| formula | space group | system | functional | result | experiment |
|---|---|---|---|---|---|
| CoF$_2$ | #136 | (001) in-plane biaxial strain of -1.6% | r2SCAN+rVV10 | maximum local spin moment 2.596 μB; E(ε) − E(0) 2.894 meV/atom; ⟨σ$_∥$⟩ (tension positive) -2.603 GPa | unstrained CoF2 (P42/mnm): ordered moment = 2.57 μB (for Co, at a low temperature) |
| Pb$_2$TiBeCd | #129 | - | LDA (VWN) | maximum local spin moment 0.000 μB | - |
| FeCr$_2$Na$_3$O$_6$ | #12 | - | r2SCAN | maximum local spin moment 4.100 μB | - |
| SnCdCu$_2$O$_4$ | #164 | - | HSEsol | maximum local spin moment 0.214 μB | - |